Calculated properties

Crystal; Symmetry; System; experiment; Theory; Result
InGa2AlP4; Pmm2; -; -; vdW-DF3-opt2; calculated minimum direct band gap 1.351 eV
ScInGaN₃; P3m1; at a pressure of 3 GPa; -; GW (G0W0 from HSE06); calculated minimum direct band gap 3.107 eV
ordered In₀.₆Al₀.₄P₀.₄As₀.₆; R3m; -; -; HSE; calculated minimum direct band gap 1.235 eV
Sc₂In₃AlN₆; C2/m; -; -; B1WC; calculated minimum direct band gap 3.301 eV
Ga₂AlBN₄; P4̄2m; -; -; GGA-PBEsol; calculated minimum direct band gap 2.897 eV
BeHgCdTe3; Imm2; -; -; HSE; calculated minimum direct band gap 1.389 eV
wurtzite BeO; -; (101̄0) biaxial strain, ε = -2%; unstrained BeO (P63mc): band gap = 10.6 eV; LDA (VWN); calculated minimum direct band gap 7.851 eV
Ga₇As₄Sb₃; R3m; at a pressure of 4 GPa; -; HISS; calculated minimum direct band gap 0.801 eV
CaMgTe₂; R3̄m; -; -; ωB97X; calculated minimum direct band gap 7.404 eV
Cd₂TiSe₂S₂; Fmm2; keeping the Cd₂SnSe₂S₂ lattice; -; HISS+SOC; calculated minimum direct band gap 2.926 eV
KNaCdO₂; C2/m; -; -; B3LYP; "calculated minimum direct band gap 2.733 eV; Voigt–Reuss–Hill shear modulus 19.53 GPa; aggregate Young's modulus Y (VRH) 49.26 GPa; VRH Poisson's ratio 0.261; polycrystalline P-wave velocity 3.954 km s⁻¹; transverse sound velocity v_t of the polycrystalline aggregate 2.248 km s⁻¹"
ordered AlP₀.₅As₀.₅; Pmc2₁; uniaxial [100] strain of +0.5%; -; HSE; calculated minimum direct band gap 2.460 eV
Ag2ZnSiS4; I-4; -; Ag2ZnSiS4 (Pc): optical gap = 3.28 eV (at an unstated temperature, by diffuse reflectance spectroscopy); HSE; "calculated minimum direct band gap 2.957 eV; reciprocal of the direction-averaged inverse hole effective mass 0.920 m_e"
LiCa₂PSe; P4/mmm; -; -; LDA; calculated minimum direct band gap 1.142 eV
InAl₃P₃N; P3m1; -; -; r2SCAN50; calculated minimum direct band gap 2.414 eV
TiPt2O6; P-31m; on the lattice of HfPt2O6; -; B3LYP; calculated minimum direct band gap 2.518 eV